Sc3Ti5N8 (space group R-3m, rhombohedral), substitutional O on the N site (O_N) (next to 3 Sc and 3 Ti), 12.5% O
functional: HSE12s
density of states within about 0.4 eV of the Fermi level: 0.294 states/eV per atom

Mg2LaPt2 (space group P4/mmm, tetragonal)
functional: HSE12s
density of states within about 0.4 eV of the Fermi level: 0.434 states/eV per atom

Co6HfZr2Si6 (space group I4/mmm), Bi substituting for Si (site 1 of 3), 16.7% Bi
functional: vdW-DF-cx
density of states within about 0.4 eV of the Fermi level: 0.703 states/eV per atom

Fe5Co7Pt2 (space group C2/m), neutral Pt vacancy, 28-atom cell
functional: r²SCAN
density of states within about 0.4 eV of the Fermi level: 0.571 states/eV per atom
spin polarisation near the Fermi level: -54.15 %
net spin moment of the cell: 56.57 μB
largest spin moment on one atom: 3.145 μB

CoNi3Ag2Al6 (space group I4mm, tetragonal)
functional: r²SCAN
density of states within about 0.4 eV of the Fermi level: 0.418 states/eV per atom
shear modulus (Hill average): 59.25 GPa
Young's modulus (Hill average): 156.3 GPa
energy of mixing from Co2AgAl3 and Ni2AgAl3 in the P4/mmm structure: 10.02 meV/atom
Poisson's ratio (Hill average): 0.319
longitudinal speed of sound in a polycrystal: 5.874 km/s

FeSn2 (space group Fmmm, orthorhombic)
functional: SOGGA
density of states within about 0.4 eV of the Fermi level: 0.572 states/eV per atom
largest spin moment on one atom: 1.882 μB
lab value: FeSn2 (I4/mcm): ordered moment = 1.7 μB (for Fe, at 5 K)

Y8TeSeS6 (space group Immm, orthorhombic)
functional: LDA
density of states within about 0.4 eV of the Fermi level: 0.378 states/eV per atom

Zr3PdCu2Al3 (space group P31m), neutral Zr-on-Al antisite, 27-atom cell
functional: HISS
density of states within about 0.4 eV of the Fermi level: 0.364 states/eV per atom

Co3InN (space group Pm-3m), Cd substituting for In, 1 in 7
functional: PBEsol
density of states within about 0.4 eV of the Fermi level: 0.821 states/eV per atom
spin polarisation near the Fermi level: -34.70 %
net spin moment of the cell: 18.19 μB
largest spin moment on one atom: 0.869 μB

Pt3NiAl4 (space group P4/mmm, tetragonal), substitutional Ag on the Pt site (Ag_Pt) (14-fold site), 1 in 12
functional: HSE06
density of states within about 0.4 eV of the Fermi level: 0.270 states/eV per atom

BaMg5Ga2 (space group Immm, orthorhombic), neutral Ba monovacancy (V_Ba), 32-atom cell
functional: mTASK
density of states within about 0.4 eV of the Fermi level: 0.362 states/eV per atom

W2MoAl8 (space group C2/m), Hg substituting for Al (next to 7 Al and 5 W), 1 in 24
functional: PBEsol
remark: doubtful: the average over energy may be far from the value at the Fermi level itself, and can even change the other way
density of states within about 0.4 eV of the Fermi level: 0.241 states/eV per atom

cubic CuCr2O4
functional: PBEsol
density of states within about 0.4 eV of the Fermi level: 0.556 states/eV per atom
spin polarisation near the Fermi level: 98.19 %
largest spin moment on one atom: 2.307 μB
lab value: CuCr2O4 (Fddd): ordered moment = 2.61 μB (for Cr, 2 K, neutron powder diffraction)

CrRu3 (space group P63/mmc, hexagonal)
functional: PBEsol
density of states within about 0.4 eV of the Fermi level: 1.036 states/eV per atom

HfNb2WC3 (space group R3m, rhombohedral), substitutional Mo on the Nb site (Mo_Nb) (3-fold site), 1 in 14
functional: r²SCAN
density of states within about 0.4 eV of the Fermi level: 0.308 states/eV per atom

NbTi5Si6 (space group Immm, orthorhombic), substitutional Ge on the Si site (Ge_Si) (site 1 of 3), 1 in 12
functional: SOGGA
density of states within about 0.4 eV of the Fermi level: 0.616 states/eV per atom

Sn2GeSi (space group Cm)
functional: HSE03
remark: doubtful: the average over energy may be far from the value at the Fermi level itself, and can even change the other way
density of states within about 0.4 eV of the Fermi level: 0.026 states/eV per atom

Ta3NbPt12 (space group Fmm2, orthorhombic)
functional: r²SCAN
density of states within about 0.4 eV of the Fermi level: 0.512 states/eV per atom
energy of mixing from TaPt3 and NbPt3 in the Pmmn structure: -0.144 meV/atom

MgCoAs (space group Pnma, orthorhombic)
functional: N12
density of states within about 0.4 eV of the Fermi level: 0.611 states/eV per atom

Nb3Cr5N4 (space group P4mm, tetragonal), substitutional Fe on the Cr site (Fe_Cr) (site 2 of 5), 1 in 20
functional: PBEsol
remark: doubtful
density of states within about 0.4 eV of the Fermi level: 0.468 states/eV per atom
spin polarisation near the Fermi level: 9.70 %
net spin moment of the cell: 7.492 μB
largest spin moment on one atom: 2.021 μB

Ta2NbSi3C6 (space group P3m1), neutral Nb-on-Si antisite (site 1 of 3), 36-atom cell
functional: r2SCAN+SOC
density of states within about 0.4 eV of the Fermi level: 0.179 states/eV per atom

PdCuAsO (space group P4/nmm, tetragonal), neutral Pd-on-Cu antisite (Pd_Cu), 32-atom cell
functional: WC
density of states within about 0.4 eV of the Fermi level: 0.557 states/eV per atom

Sc4IrPt2Zn (space group R-3m, rhombohedral), substitutional La on the Sc site (La_Sc) (8-fold site), 1 in 16
functional: LDA
density of states within about 0.4 eV of the Fermi level: 0.644 states/eV per atom

Ba3ScPb2O9 (space group P-3m1, trigonal), substitutional Sb on the Pb site (Sb_Pb), 1 in 4
functional: PBEsol
density of states within about 0.4 eV of the Fermi level: 0.555 states/eV per atom

Hf5Si3 (space group P-31m, trigonal)
functional: r²SCAN
density of states within about 0.4 eV of the Fermi level: 0.445 states/eV per atom

SrAgVTe3 (space group P21/m, monoclinic)
functional: optPBE-vdW
density of states within about 0.4 eV of the Fermi level: 0.511 states/eV per atom
spin polarisation near the Fermi level: 86.31 %
largest spin moment on one atom: 2.058 μB

TaNb2WS8 (space group Pmm2)
functional: HSE06+D3(BJ)
density of states within about 0.4 eV of the Fermi level: 0.367 states/eV per atom

Mg15Mn (space group P-6m2, hexagonal)
functional: LDA
density of states within about 0.4 eV of the Fermi level: 0.508 states/eV per atom
spin polarisation near the Fermi level: -20.99 %
largest spin moment on one atom: 3.504 μB

monoclinic Nb6C5 (space group C2/m, monoclinic), substitutional Ag on the Nb site (Ag_Nb) (site 2 of 2), 1 in 18
functional: r²SCAN
density of states within about 0.4 eV of the Fermi level: 0.304 states/eV per atom

HfZr4TiN6 (space group P4mm, tetragonal), substitutional Se on the N site (Se_N) (site 6 of 6), 1 in 24
functional: HSE06
density of states within about 0.4 eV of the Fermi level: 0.296 states/eV per atom

In4GaAlSb6 (space group C2, monoclinic), substitutional Tl on the In site (Tl_In) (site 1 of 4), 1 in 12
functional: PBEsol
density of states within about 0.4 eV of the Fermi level: 0.399 states/eV per atom

W6AgRh17 (space group C2, monoclinic)
functional: vdW-DF3-opt1
density of states within about 0.4 eV of the Fermi level: 0.719 states/eV per atom